compound & symmetry & case & theory & result & experimental value \\
\hline
In5N2PAs2 & R3m & (11-20) surface, 3.9 Å film & r2SCAN meta-GGA & theoretical smallest direct gap 1.659 eV & - \\
Mg₂CdZn₂Se₅(100) slab & I4̄m2, No. 119 & 8.2 Å film & r2SCAN+D4 & theoretical smallest direct gap 2.367 eV & - \\
Sr₂ZnPAs & P2₁/m, No. 11 & - & HISS & theoretical smallest direct gap 1.468 eV; hole mass (harmonic mean over directions) 0.245 m_e & - \\
Sb₂OS₂ & Cmc2₁, No. 36 & - & vdW-DF-cx & theoretical smallest direct gap 0.608 eV & - \\
AgBr₃(101̄0) slab & R3̄m, No. 166 & 12.1 Å film & HSE06 hybrid DFT & theoretical smallest direct gap 1.033 eV & - \\
Cd₄ZnSe₂Te₃ & R3m, No. 160 & - & DFT (PBEsol) & theoretical smallest direct gap 0.215 eV & - \\
M-YTaO₄ & - & - & HSE06 hybrid DFT & theoretical smallest direct gap 5.912 eV & band gap 5.0 eV (transmittance) \\
SnPt3S4Se4 & Cm & sheet, 2 layers & HSE06+D3(BJ) & theoretical smallest direct gap 1.543 eV & - \\
LiGaSi2O6 & C2/c & - & HSE06 hybrid DFT & theoretical smallest direct gap 6.626 eV & - \\
Tl₂O₂ClBr & Pmm2, No. 25 & 2D sheet, 1 layer & HSE06+D3 & theoretical smallest direct gap 2.206 eV & - \\
MgZn₄S₄Te(112̄0) slab & R3m, No. 160 & 5.9 Å film & HSE06 hybrid DFT & theoretical smallest direct gap 3.085 eV & - \\
FrSeO₂F(010) slab & P2₁/m, No. 11 & 16.5 Å film & BEEF-vdW & theoretical smallest direct gap 3.751 eV & - \\
GaAlAsSb(112̄0) slab & R3m, No. 160 & 4.2 Å film & HSE06 hybrid DFT & theoretical smallest direct gap 2.254 eV & - \\
Ra2PbTeO6 & Fm-3m & (110) surface, 9.2 Å film & HSE06 hybrid DFT & theoretical smallest direct gap 1.981 eV & - \\
Bi₃PS₃(010) slab & P2₁/m, No. 11 & 8.1 Å film & DFT (PBEsol) & theoretical smallest direct gap 0.712 eV & - \\
gray As & R-3m & sheet, 2 layers & HSE06+D3(BJ) & theoretical smallest direct gap 2.265 eV & bulk As (black arsenic, Cmce): band gap 0.3 eV (direct, bulk) \\